Simulation summary

Crystal  Space group  System  Functional  Remark  Result  lab value
GaAlP₂  No. 156  +1% biaxial strain parallel to (0001)  GGA-PBEsol  -  transverse speed of sound in a polycrystal 3.849 km/s; elastic Debye temperature 464.2 K  -
rock-salt titanium mononitride  No. 225  +2.4% uniaxial deformation along [111]  GGA-PBEsol  -  phonon-limited resistivity at 300 K 15.1 μΩ cm  unstrained TiN (fcc, Fm-3m): resistivity = 21.7 μΩ cm (293 K)
B2 TiRu  Pm-3m  +1% biaxial strain in the (001) plane, other dimensions held  GGA-PBEsol  -  resistivity from phonons at 300 K (in the basal plane) 5.564 μΩ cm; resistivity from phonons at 300 K (along c) 5.522 μΩ cm; electron-phonon coupling constant λ 0.141; electrons' mean free path at 300 K 32.92 nm  -
epsilon-titanium dihydride  -  -  GGA-PBEsol  doubtful  phonon-limited resistivity at 300 K 23.9 μΩ cm  TiH2 (Fm-3m): resistivity = 71 μΩ cm (polycrystal, 298 K, AC impedance at 10 Hz)
carbon  No. 166  -3% biaxial strain parallel to (0001)  rev-vdW-DF2  -  lattice constant a 2.391 Å; lattice constant c 20.27 Å; density 2.385 g/cm³; mean distance to the nearest neighbour 1.380 Å; shortest distance from C to its first shell of neighbours 1.380 Å; longest distance from C to its first shell of neighbours 1.380 Å  unstrained C (pyrolytic carbon): density = 2.21 g/cm³
cubic BAs  F-43m  +2.4% uniaxial strain along [001], other dimensions held  HSE06@PBE  -  theoretical smallest direct gap 3.942 eV  unstrained BAs (zinc blende, F-43m): smallest direct gap = 4.12 eV (300 K, spectroscopic ellipsometry)
BGaP₂  No. 115  -  MS2  -  volume 15.8 Å³/atom  -
titanium aluminide  No. 164  -  PET-OMAD-S (machine-learned potential)  -  volume 16.4 Å³/atom  -
fcc palladium  -  -  GGA-PBEsol  -  bulk modulus 204 GPa  bulk modulus = 189 GPa (fcc, 293 K, adiabatic)
LuIn₃  No. 221  -  r²SCAN+rVV10  doubtful: it includes the strain energy of another functional's geometry  formation energy -0.45 eV/atom  -
rock-salt lanthanum phosphide  No. 225  8 GPa  GGA-PBEsol  without LO-TO splitting  highest zone-center phonon frequency 203 cm-1  -
α-germanium monotelluride  No. 160  -  r²SCAN  -  lattice constant a 4.187 Å; lattice constant c 11.04 Å; density 5.954 g/cm³; mean distance to the nearest neighbour 2.815 Å; shortest distance from Te to its first shell of neighbours 2.815 Å; longest distance from Te to its first shell of neighbours 3.294 Å  a = 4.17, c = 10.71 Å (rhombohedral), density = 6.2 g/cm³
zinc-blende cadmium sulphide  No. 216  -  GW (G0W0 from PBEsol)  -  theoretical band gap 1.90 eV  band gap = 2.42 eV (sphalerite, 298 K)
MgSiNi3  Pm-3m  -  GGA-PBEsol  -  lowest optical phonon at the zone centre (negative if imaginary) -157.6 cm⁻¹  -
calcite-type magnesium carbonate  -  -  TPSS  -  volume 9.5 Å³/atom  volume = 9.31 Å³/atom (297 K, diffraction)
osmium dioxide  No. 136  -3% biaxial strain parallel to (110)  GGA-PBE  -  theoretical band gap 0.00 eV  -
cobalt aluminide  No. 221  cell parameters taken from IrAl  GGA-PBE  without LO-TO splitting  highest zone-center phonon frequency 247 cm-1  -
yttrium hexaboride  No. 221  5 GPa  GGA-PBEsol  doubtful  phonon-limited resistivity at 300 K 47.4 μΩ cm  YB6 (Pm-3m) at ambient pressure: resistivity = 40 μΩ cm (ceramic, 298 K, hot-pressed, extrapolated to zero porosity)
cubic cadmium telluride  -  -  GGA-PBE  -  volume 35.9 Å³/atom  volume = 34.01 Å³/atom (diffraction)
GaBAsSb  No. 160  +2.4% biaxial strain parallel to (0001)  MACE-MPA-0 (machine-learned potential)  -  energy relative to the unstrained cell 10.67 meV/atom; mean in-plane stress, positive in tension 3.259 GPa  -
CaCP₂  No. 166  -  SevenNet-l3i5 (machine-learned potential)  doubtful: it relaxed to a cell whose proportions differ from the given one's by over 8%  formation energy -0.25 eV/atom  -
AuCu3-type lanthanum tristannide  -  -  GGA-PBEsol  -  volume 26.5 Å³/atom  volume = 27.17 Å³/atom (diffraction)
SiGeO₄  No. 109  -  MS2  -  theoretical band gap 3.45 eV  -
sodium azide  No. 166  ε = +3% along [112̄0], all other strain components zero  GGA-PBEsol  -  theoretical smallest direct gap 4.395 eV  -